Compound & Symmetry & System & observed & Method & Result \\
\hline
F$_6$NaScZn & P4$_2$nm, #102 & - & - & r2SCAN & E$_{form}$ -3.43 eV per atom \\
chromium(III) fluoride & Fddd, #70 & Li interstitial defect ($\mathrm{Li_{i}}$) & - & r2SCAN+rVV10 & Li binding energy (one added atom) 2.24 eV; voltage on addition of one Li atom 2.24 V; effective volume of one added lithium atom 11.4 Å3; change in total magnetic moment of the cell on adding one Li atom 1 μ_B \\
P$_2$Sc & P2$_1$/c, #14 & compare: mixture & - & PBEsol & V$_0$ (PBEsol) 16.34 A^3/atom; E$_f$ (PBEsol) -1.034 eV per atom \\
Rb2KVCl5 & P4/mmm & temperature: 300 & - & PET-OMat, anharmonic (SCPH) (on a structure that the potential relaxed and DFT didn't) & static frequency of the softest supercell mode at room temperature from SCPH with an MLIP 18 cm-1; lowest static phonon frequency among unit-cell-doubling modes at room temperature from SCPH using a machine-learning interatomic potential 18 cm-1; static SCPH frequency of the lowest zone-center optical mode (when polar) at room temperature using an MLIP 39 cm-1; degree of anharmonicity σ at room temperature from SCPH with a machine-learning potential 0.40; vibrational contribution to the free energy at room temperature by SCPH with a machine-learned force field (MLFF) -58.3 meV/atom; dynamical stabilization temperature (SCPH, machine-learned potential) 0.0 K \\
Ir$_2$K$_2$Na$_4$O$_7$ & C2/m, #12 & - & - & r2SCAN & E$_{form}$ -1.33 eV per atom \\
CaHfN$_2$ & P4/nmm, #129 & - & - & HSE06 & magnetic moment per atom 0.00 μB per atom \\
CmBO3 & P21/m & - & - & HSE06 & calculated minimum vertical gap between the valence and conduction bands 5.88 eV; ρ 8.36 g/cc \\
ZrBr & P3m1 & - & - & PBE & E$_{form}$ -0.97 eV per atom \\
F$_7$GdHf & P2$_1$, #4 & - & - & r2SCAN & average volume per atom 15.8 A^3/atom \\
Ruddlesden–Popper Cl$_2$Cs$_2$I$_2$Pb & - & - & - & r2SCAN & E$_{form}$ -1.67 eV per atom \\
LuCuS2 & P3m1 & - & - & r2SCAN & rigidity modulus 40 GPa; elastic modulus (E) 103 GPa \\
BaNiS$_2$ & P4/nmm, #129 & - & volume 21.82 Å³/atom (diffraction) & PBEsol & average volume per atom 20.6 A^3/atom \\
Cs$_2$O$_3$Sn$_2$ & I2$_1$3, #199 & - & - & r2SCAN & r2SCAN electronic dielectric constant 4.27 \\
B$_8$CaGd & Cmmm, #65 & - & - & r2SCAN & rigidity modulus 140 GPa; elastic modulus (E) 327 GPa \\
lithium vanadyl phosphate & Cmme, #67 & - & - & r2SCAN & average volume per atom 10.9 A^3/atom \\
Ac$_2$Cl$_2$Ge & P-3m1, #164 & - & - & PBE & average volume per atom 32.7 A^3/atom \\
cubic rubidium hexabromostannate & - & - & - & DD-r2SCANH with spin-orbit coupling & calculated bandgap 3.35 eV \\
UCm2O5 & R-3m & - & - & r2SCAN & site magnetic moment (max.) 6.32 μ_B \\
O$_4$Rb$_2$Sr & Fddd, #70 & - & - & r2SCAN & ρ 3.57 g/cc; cohesion energy 3.64 eV per atom \\
CrO$_3$Th & Pnma, #62 & - & - & r2SCAN+U & calculated bandgap 2.19 eV \\
P-copper tungsten sulfide & - & - & - & HSE06 & calculated minimum vertical gap between the valence and conduction bands 2.66 eV \\
lithium tetrafluoroborate & Cc, #9 & - & LiBF4 (P3121): density 1.967 g/cm³ & r2SCAN & ρ 1.74 g/cc; decomposition energy ΔE$_d$ (compound minus competing phases) 14 meV/atom; cohesion energy 5.04 eV per atom \\
Na7NbSiSe8 & P21 & - & - & r2SCAN & average volume per atom 26.0 A^3/atom \\
LiCrTe2 & Fd-3m & - & - & r2SCAN & ρ 5.52 g/cc; decomposition energy ΔE$_d$ (compound minus competing phases) 34 meV/atom; cohesion energy 3.12 eV per atom \\
vanadium(III) fluoride & Pnma, #62 & - & VF3 (R-3c): formation enthalpy -1297 kJ/mol (298.15 K) & r2SCAN+U+rVV10 & E$_{form}$ -3.19 eV per atom \\
EuBO3 & R-3c & - & - & r2SCAN & site magnetic moment (max.) 5.98 μ_B; magnetic polarization J 1.11 T; energy of the lowest non-ferromagnetic order relative to the ferromagnetic state 2 meV per magnetic atom \\
PoTe & P3$_2$21, #154 & - & - & r2SCAN+rVV10 & magnetic moment per atom 0.00 μB per atom \\
europium oxybromide & P4/nmm, #129 & - & - & the Hubbard-I limit (on PBEsol, with multiplets scaled to measurement) & CT energy (filled bands → 4f) 2.9 eV; lanthanide valence in the Hubbard-I approximation 3 \\
CrF$_4$Rb & P4/mmm, #123 & - & - & r2SCAN+rVV10 & calculated bandgap 2.65 eV \\
Lu$_3$Ni$_6$Si$_2$ & Im-3m, #229 & - & - & r2SCAN & E$_{form}$ -0.69 eV per atom \\
PrMoO3 & Pnma & - & - & r2SCAN+U & average volume per atom 13.3 A^3/atom \\
Ca$_2$Cl$_2$S & P-3m1, #164 & - & - & r2SCAN+rVV10 & E$_{form}$ -2.66 eV per atom \\